DFT results

## orthorhombic Ni$_{2}$GeSi (Pmc2$_{1}$)
DFT (r2SCAN) results
density of states at the Fermi level: 0.279 states/eV per atom

## tetragonal BaCu$_{2}$O$_{2}$ (I4$_{1}$/amd), under biaxial strain of -4.5% in the (100) plane
DFT-PBE results
volume: 16.4 Å³ per atom
lab value: unstrained BaCu2O2 (I41/amd): volume = 16.48 Å³/atom (diffraction)

## MgNi2P (Pnma)
MACE-MPA-0 (machine-learned potential) results
formation energy: -0.57 eV per atom

## monoclinic V$_{6}$O$_{7}$F$_{5}$ (C2)
DFT (r2SCAN) results
magnetic moment: 0.61 μB per atom

## MgSnS$_{2}$, two-dimensional structure, uniaxially strained by +2% along a shortest lattice vector
GLLB-SC results
calculated smallest direct gap: 3.171 eV

## cubic calcium difluoride (Fm-3m)
DFT-PBE results
formation energy: -3.91 eV per atom
lab value: formation enthalpy = -290.2 kcal/mol, or -4.195 eV/atom (298 K)

## NaPb (P4/mmm)
DFT-PBEsol results
remark: without LO-TO splitting
highest zone-center phonon: 160 cm⁻¹

## Pt2GeSi (Pmn21), -3% biaxial strain in the (001) plane
DFT-PBEsol results
density of states within about 0.2 eV of the Fermi level: 0.254 states/eV per atom

## LaCu3Sn2 (P6/mmm)
PET-OMat-S (machine-learned potential) results
shear modulus (Hill average): 26.27 GPa
Young's modulus (Hill average): 70.60 GPa
elastic constant C11: 98.63 GPa
elastic constant C12: 59.45 GPa
elastic constant C13: 58.29 GPa
elastic constant C33: 136.4 GPa

## Ge2CO6 (C222)
DFT (r2SCAN) results
calculated band gap: 3.79 eV

## trigonal ZnPbSeTe (P3m1)
DFT-PBE results
volume: 33.7 Å³ per atom

## orthorhombic V$_{2}$TaMoO$_{8}$ (Cmmm), -2.25% axial strain along [100] at fixed cross-section
DFT-PBE results
mean distance to the nearest neighbour: 1.962 Å
shortest distance from Mo to its first shell of neighbours: 1.933 Å
longest distance from Mo to its first shell of neighbours: 2.027 Å